Calculations on LaGa₂ in P6/mmm with PBE yield a volume of 24.3 Å³ per atom. In the lab, it shows a volume of 23.79 Å³/atom (diffraction).